{"compound": "BaLaCd2Zn2", "space_group": "P-3m1", "system": "on the lattice of BaLaAu2Zn2", "method": "HSE06", "N(E) within ~0.2 eV of EF [states/eV per atom]": 0.866}
{"compound": "NaLi2AcP2", "space_group": "P-3m1, no. 164", "system": "-3% biaxial strain in the (0001) plane", "method": "LDA", "volume per atom [Å³/atom]": 18.4}
{"compound": "Rb2K3LiO2Te", "space_group": "Pmm2, no. 25", "method": "PBEsol", "remark": "without LO-TO splitting", "highest Γ-point phonon frequency [cm^-1]": 782}
{"compound": "Al5As4Sb", "space_group": "Imm2", "method": "PET-OMAD-S (machine-learned potential)", "Debye temperature from elastic wave velocities [K]": 343.2}
{"compound": "Li3P", "space_group": "Pm-3n", "method": "PET-OMAD-S+D3(BJ) (machine-learned potential)", "volume per atom [Å³/atom]": 12.1, "measured": "Li3P (P63/mmc): volume = 14.63 Å³/atom (167 K, diffraction)"}
{"compound": "NbIr2", "space_group": "I41/amd, no. 141", "method": "LDA", "N(E) within ~0.4 eV of EF [states/eV per atom]": 1.182}
{"compound": "ordered AlP0.25As0.75", "space_group": "I-42m, no. 121", "method": "AK13", "calculated minimum vertical band gap [eV]": 2.789}
{"compound": "CaSbS2Br", "space_group": "C2/m, no. 12", "method": "rev-vdW-DF2", "remark": "without LO-TO splitting", "highest Γ-point phonon frequency [cm^-1]": 308}
{"compound": "In2GeTe", "space_group": "I-42d, no. 122", "system": "+1.6% biaxial strain in the (001) plane, other dimensions held", "method": "SG4", "lowest optical-branch frequency at the BZ center (negative for an imaginary mode) [cm^-1]": 37.18}
{"compound": "TaTi2C2N", "space_group": "P3m1, no. 156", "method": "PBEsol", "bulk modulus B0 [GPa]": 289}
{"compound": "Sr2Ag2PAs", "space_group": "P-6m2", "method": "PBEsol", "volume per atom [Å³/atom]": 23.3}
{"compound": "FeI4", "space_group": "Cmmm, no. 65", "method": "rev-vdW-DF2", "magnetization M [Bohr magnetons per atom]": 0.00}
{"compound": "antifluorite magnesium germanide", "method": "HISS", "volume per atom [Å³/atom]": 21.5}
{"compound": "Cd2CuInSe4", "space_group": "Cm, no. 8", "method": "HSE06", "calculated energy gap [eV]": 0.72, "measured": "Cd2CuInSe4 (alloy, F-43m): band gap = 1.05 eV"}
{"compound": "Mg3Te2Cl2", "space_group": "I213, no. 199", "method": "HSE06", "volume per atom [Å³/atom]": 25.2}
{"compound": "discandium carbide", "space_group": "I41/amd, no. 141", "method": "HSE06", "remark": "doubtful", "calculated energy gap [eV]": 0.36}